Calculations on scandium orthoaluminate (R3c) (-0.8% (0001) biaxial strain) with PET-OMat-S (machine-learned potential) yield a volume of 10 A^3/atom. As measured, unstrained ScAlO3 (Pnma) has a volume of 9.30 Å³/atom (293 K, diffraction).

Calculations on bismuth trisulfide (R-3m) with r²SCAN+D3(BJ) yield a volume of 26 A^3/atom. As measured, Bi2S3 (Pnma) has a volume of 24.91 Å³/atom (diffraction).

Calculations on AsBaY (I4/mmm) (-1% (110) biaxial strain) with PET-OMAD-S (machine-learned potential) yield a volume of 27 A^3/atom.

Calculations on Cd2STe (R3m) (at 1 GPa) with Stillinger-Weber (force field) yield a volume of 29 A^3/atom.

With GGA-PBE, we obtain for AlN (F-43m) (-0.8% biaxial strain in the (110) plane) a volume of 11 A^3/atom. Experiment gives unstrained AlN (P63mc) a volume of 10.43 Å³/atom (diffraction).

With GGA-PBE, we obtain for ordered Zr<sub>0.5</sub>Ti<sub>0.5</sub>Ge<sub>2</sub>O<sub>6</sub> (C2) a volume of 14 A^3/atom.

Calculations on ordered In<sub>0.5</sub>Ga<sub>0.25</sub>Al<sub>0.25</sub>N (P3m1) (+1.2% [0001] uniaxial strain) with GFN1-xTB (tight binding) yield a volume of 15 A^3/atom.

Calculations on PSbScTa (P-6m2) with GGA-PBEsol yield a volume of 20 A^3/atom.

With PET-OMat-S (machine-learned potential), we obtain for ordered Sn<sub>1.5</sub>Ge<sub>0.5</sub>SiN<sub>4</sub> (Pm) a volume of 14 A^3/atom.

Calculations on cubic molybdic oxide with PET-MAD-S 1.6 (machine-learned potential) yield a volume of 14 A^3/atom. In experiments on MoO3 (Pnma), the volume is 12.69 Å³/atom (diffraction).

With GGA-PBE, we obtain for BiCaIn<sub>2</sub>P (P6<sub>3</sub>mc) a volume of 30 A^3/atom.

Calculations on Mo3ReS4Te4 (Pm, No. 6) (ε_biax = +0.8% in the (001) plane) with rev-vdW-DF2 yield a volume of 21 A^3/atom.

Calculations on ordered ScAl<sub>0.5</sub>Ga<sub>0.5</sub>O<sub>3</sub> (R-3) (under 15 GPa pressure) with rev-vdW-DF2 yield a volume of 10 A^3/atom.

With GGA-PBEsol, we obtain for Co<sub>3</sub>GeIrSi<sub>3</sub> (R3) a volume of 12 A^3/atom.

Calculations on MgSn<sub>3</sub> (P6<sub>3</sub>/mmc) with r²SCAN+SOC yield a volume of 25 A^3/atom.

Calculations on ordered InGa<sub>0.5</sub>Al<sub>0.5</sub>Se<sub>3</sub> (Cm) with GGA-PBE yield a volume of 25 A^3/atom.

With rev-vdW-DF2, we obtain for SnReSTe3 (P3m1) a volume of 25 A^3/atom.

With GGA-PBEsol, we obtain for Au<sub>3</sub>Co<sub>3</sub>Sn<sub>2</sub> (Pmm2) a volume of 16 A^3/atom.

Calculations on ordered In<sub>0.25</sub>Ga<sub>0.25</sub>Al<sub>0.5</sub>Sb (P1) (ordered Cm structure with 54% unlike-atom pairs) with PET-MAD-S 1.6 (machine-learned potential) yield a volume of 31 A^3/atom.

With r²SCAN, we obtain for RuRhAl2 (P4/mmm) a volume of 13 A^3/atom.

Calculations on bcc elemental chromium with WC yield a volume of 11 A^3/atom. Experiment gives it a volume of 11.99 Å³/atom (diffraction).

With GGA-PBEsol, we obtain for NiAs-type NbS (P63/mmc) (+2% biaxial strain in the (0001) plane) a volume of 15 A^3/atom. Measurements on unstrained NbS (P63/mmc) find a volume of 15.42 Å³/atom (diffraction).

With GGA-PBE, we obtain for CoMn<sub>2</sub>NiSb<sub>2</sub> (R3m) a volume of 17 A^3/atom.

Calculations on AlBiO<sub>2</sub>Te (I4mm) with GGA-PBE yield a volume of 20 A^3/atom.

Calculations on ordered Cd<sub>0.5</sub>Zn<sub>0.5</sub>Te (P-4m2) with revTPSS yield a volume of 31 A^3/atom.

With r²SCAN+D3(BJ), we obtain for Y3Ti3Al2C2 (P4mm) a volume of 18 A^3/atom.

With GGA-PBEsol, we obtain for ordered CdSe<sub>0.5</sub>Te<sub>0.5</sub> (P-4m2) a volume of 31 A^3/atom.

With GGA-PBE, we obtain for Sr2ZrHfO6 (I4/m) a volume of 14 A^3/atom.

With GGA-PBEsol, we obtain for As<sub>2</sub>CaCd<sub>2</sub> (P-3m1) a volume of 23 A^3/atom. Experiment gives it a volume of 23.99 Å³/atom (diffraction).

With GGA-PBE, we obtain for Mg<sub>3</sub>S<sub>2</sub>Se (P3m1) a volume of 24 A^3/atom.

Calculations on SnGeCS (R3m) (at 16 GPa) with GGA-PBEsol yield a volume of 16 A^3/atom.

With PET-OMat-S (machine-learned potential), we obtain for GaAlN2 (C2) a volume of 11 A^3/atom.